Computed values

Compound, Symmetry, Case, lab value, Functional, Remark, Result
PtSi, "Fm-3m, cubic", -, -, DFT (LDA), doubtful: it includes the strain energy of another functional's geometry, energy difference ΔE with respect to the Pnma phase 374.1 meV/atom
Si, "Ia-3, cubic", -, volume = 18.26 Å³/atom (diffraction), EDIP (force field), -, volume per atom 18.7 Å3/atom
D022 TaAl3, -, -, -, LDA (VWN), -, density of states N(E) averaged over approximately EF ± 0.2 eV 0.156 states/eV per atom; average electron speed at the Fermi level 3.456 10⁵ m/s
Zr10Al7, "P-31m, trigonal", -, -, DFT-PBEsol, -, density 5.378 g/cc; mean distance to the closest neighbouring atom 2.803 Å; cell parameter a 8.297 Å; lattice constant c 5.704 Å; d_avg (Al site to first-shell neighbours) 3.046 Å
TlPbI3, "Pm-3m, cubic", -, TlPbI3 (Cmcm): volume = 40.81 Å³/atom (diffraction), DFT-PBEsol, -, volume per atom 46.8 Å3/atom
zinc-blende ZnS, "F-43m, cubic", +0.8% uniaxial strain along [001], unstrained ZnS (F-43m): highest zone-centre phonon = 277 cm⁻¹ (Raman scattering at room temperature), DFT-PBE, without LO-TO splitting, highest Γ-point phonon frequency 260 cm⁻¹
SnCl5, -, isolated sheet, -, DFT-PBEsol, -, workfunction 6.89 eV
TiSe2O6, "P21/c, monoclinic", -1.5% biaxial strain in the (100) plane, unstrained TiSe2O6 (P21/c): volume = 13.75 Å³/atom (diffraction), DFT-PBE, -, volume per atom 14.8 Å3/atom
YSn2Pb, "P4/mmm, tetragonal", -, -, PET-OMat-S (machine-learned potential), -, lowest q = 0 optical phonon frequency ν_opt (minus sign if imaginary) 70.37 cm⁻¹
SnAl2HfO6, "P4/mmm, tetragonal", -, -, DFT-PBEsol, doubtful, harmonic mean of the directional hole effective masses 0.366 m0
ZrVAs2Cl2, -, isolated sheet, -, AM05, -, density of states N(E) averaged over approximately EF ± 0.2 eV 0.667 states/eV per atom
AlGaP2, "P3m1, trigonal", -, -, PET-MAD-S 1.6 (machine-learned potential), -, volume per atom 20.4 Å3/atom